Computed values

Crystal	Symmetry	System	Method	Remark	Cell volume per atom [Å3/atom]	measured
Ar	Pm-3n, #223	at 1.5 GPa	rVV10	-	30.2	-
CdCs2Cl2Br2	I4/mmm, #139	-	HSE06	-	36.7	-
AgMgCo2Hf8	I4/mmm, #139	-	optPBE-vdW	-	19.6	-
alpha-Sn	Fd-3m, #227	-	MS0	-	35.2	volume 34.19 Å³/atom (diffraction)
Nb3CO2	Amm2, #38	-	PBEsol	-	11.6	-
Cu3Ta	Fm-3m, #225	-	PBEsol	-	12.9	-
CrGe4	Im-3m, #229	-	HSE06	-	18.7	-
SnAlAgS4	I-4, #82	+1.6% biaxial strain in the (001) plane	PBEsol	-	23.5	-
AlIr2Si	Fm-3m, #225	-	SevenNet-l3i5 (machine-learned potential)	-	13.7	-
InPdTi	P63/mmc, #194	-	LAK	-	18.4	-
K2HSI	P21/m, #11	-	PET-MAD-S 1.6 (machine-learned potential)	-	31.5	-
WNb2HfP4	Pmm2, #25	-	OFR2	-	15.8	-
IrMoZrHf	P4mm, #99	-	MS-B86bl	-	17.7	-
Zn2SbBr	I-42d, #122	-	r²SCAN+rVV10	-	27.8	-
GaBr2I	P-1, #2	-	LDA	-	31.8	-
CdHg5S4Te2	P3m1	+2% uniaxial strain along [11-20]	PET-MAD-S 1.6+D3(BJ) (machine-learned potential)	-	28.5	-
ZnBa3N2O	P4/mmm, #123	-	HSE06	-	22.0	-
MoP	P-6m2	-	LDA	-	13.9	volume 14.35 Å³/atom (diffraction)
GeTe2	Fdd2, #43	-	r²SCAN+SOC	-	38.4	-
PdAuZn	Cm	-1.5% biaxial strain in the (001) plane	HSEsol	-	14.7	-
Al3InSbAs3	P3m1, #156	+3% biaxial strain in the (10-10) plane	PET-OMat-S (machine-learned potential)	-	27.7	-
Cd2Mg3ZnS2Se4	P1	-	r²SCAN	-	25.3	-
Mn3ZnTe4	R3m, #160	-	HSE06	not the ground state	32.0	-
NiTiSi4	P4/mmm, #123	-	SCAN+rVV10	-	14.4	-
InLaO3	P63/mmc, #194	-2% uniaxial strain along [11-20]	r²SCAN+SOC	-	15.6	unstrained InLaO3 (Pnma): volume 13.97 Å³/atom (295 K, diffraction)
ZnCu2Br4	P-42m, #111	at 1.5 GPa	AM05	-	23.9	-
LiAgPb2I6	R3	at 6 GPa	HSE06	-	31.5	-
Ir3NaB	P6/mmm, #191	-	r²SCAN	-	14.1	-
AuCs3Br2	I4/mmm, #139	-	PET-MAD-S 1.6+D3(BJ) (machine-learned potential)	-	46.7	-
Ni3CoMn	Cm, #8	-	SevenNet-l3i5 (machine-learned potential)	-	10.7	-
HfTi5Sb2	P-4m2, #115	-	PET-OMat-S (machine-learned potential)	-	18.4	-
zinc blende SrO	-	-	PBEsol	-	21.4	SrO (Fm-3m): volume 17.18 Å³/atom (diffraction)